formula & symmetry & system & functional & remark & result & expt. \\
\hline
double perovskite Ba$_{2}$YBiO$_{6}$ & - & - & GGA-PBE & - & volume 16.3 Å³ per atom & volume 15.73 Å³/atom (diffraction) \\
orthorhombic LiAgSiO$_{3}$ & #25 & - & MACE-MPA-0 (machine-learned potential) & - & lowest optical phonon at the zone centre (negative if imaginary) 44.49 cm⁻¹ & - \\
monoclinic bismuth ruthenium iron oxide (Bi$_{2}$RuFeO$_{6}$) & #12 & under 4.5 GPa & GGA-PBEsol & - & density of states within about 0.2 eV of the Fermi level 0.650 states/eV per atom; spin polarisation near the Fermi level -33.25 %; largest spin moment on one atom 2.537 μB & - \\
tetragonal PbGeTi$_{2}$O$_{6}$ & #123 & under 20 GPa & DFT-LDA & doubtful & electron effective mass 0.57 electron masses & - \\
SnBiSbTe4 & - & sheet & HSE06@PBE & - & calculated smallest direct gap 1.037 eV & - \\
cubic zinc arsenide (Zn$_{3}$As$_{2}$) & #224 & under 1.5 GPa & GGA-PBEsol & doubtful & density of states within about 0.2 eV of the Fermi level 0.164 states/eV per atom & - \\
monoclinic intermetallic NiCuAl$_{2}$ & #10 & - & revPBE & - & density of states within about 0.2 eV of the Fermi level 0.359 states/eV per atom; mean Fermi velocity 6.734 10⁵ m/s & - \\
β1-Ni$_{3}$Si & - & - & DFT-LDA & - & bulk modulus 257 GPa & - \\
tetragonal MgGa$_{2}$GeN$_{4}$ & #82 & ε$_{biax}$ = -1.5% in the (110) plane & PBE+D3(BJ) & - & calculated smallest direct gap 2.083 eV & - \\
trigonal WSiGe & #153 & uniaxially strained by +1.5% along [0001], zero transverse strain & r²SCAN & doubtful: the gap is so narrow that the bands may be crossed or inverted & calculated band gap 0.05 eV & - \\
tetragonal Sn$_{3}$C$_{2}$Ge & #119 & -2% strain applied along the [110] axis & PBE+D3(BJ) & - & volume 19.7 Å³ per atom & - \\
monoclinic PbSi$_{3}$C$_{2}$Ge$_{2}$ & #8 & - & DFT-LDA & - & calculated band gap 0.00 eV & - \\
L10 NiCu & - & ε$_{biax}$ = -1.6% in the (001) plane & EAM (force field) & - & volume 11.4 Å³ per atom & - \\
orthorhombic thallium silver tin sulfide (Tl$_{2}$Ag$_{2}$SnS$_{4}$) & #72 & - & GGA-PBE & - & calculated band gap 1.27 eV & - \\
tetragonal yttrium niobium oxide (YNbO$_{4}$) & #115 & under 5 GPa & r²SCAN & - & change in volume -2.599 % & - \\
tetragonal PbTiO$_{3}$ & - & - & SCAN & doubtful: it relaxed to a cell whose proportions differ from the given one's by over 8% & calculated smallest direct gap 2.699 eV & - \\
CdZnSc4O8 & F-43m & at 20 GPa & GGA-PBEsol & - & electron effective mass 0.43 electron masses & - \\
trigonal gallium aluminum arsenide (GaAl$_{2}$As$_{3}$) & #156 & ε$_{biax}$ = +0.5% in the (0001) plane & revPBE+D3(BJ) & - & energy relative to the unstrained cell 0.532 meV/atom; mean in-plane stress, positive in tension 0.820 GPa & - \\
cubic intermetallic CoNi & #227 & - & MEAM (force field) & - & energy relative to the R-3m order 0.151 meV/atom & - \\
orthorhombic Al$_{4}$P$_{2}$AsSb & #25 & under 1.5 GPa & GGA-PBEsol & - & calculated smallest direct gap 0.604 eV & - \\
trigonal intermetallic MoRhIr$_{2}$ & #156 & - & SevenNet-0 (machine-learned potential) & - & lowest optical phonon at the zone centre (negative if imaginary) 49.29 cm⁻¹ & - \\
4H-ZnS & P63mc & -2.25% biaxial strain in the (0001) plane, other dimensions held & GGA-PBE & - & calculated smallest direct gap 2.184 eV & unstrained ZnS (4H, P63mc): band gap 3.85 eV \\
γ′-Co$_{4}$N & - & strained +1.12% in shear between [001] and [110] & GGA-PBEsol & - & density of states within about 0.2 eV of the Fermi level 1.374 states/eV per atom; spin polarisation near the Fermi level -80.74 %; largest spin moment on one atom 1.926 μB & Co4N (Pm-3m): ordered moment 1.75 μB (film, for Co, 17 K, polarised neutron reflectivity at 0.5 T) \\
monoclinic In$_{2}$SnSiO$_{7}$ & #8 & - & SevenNet-l3i5 (machine-learned potential) & - & lowest optical phonon at the zone centre (negative if imaginary) 78.78 cm⁻¹ & - \\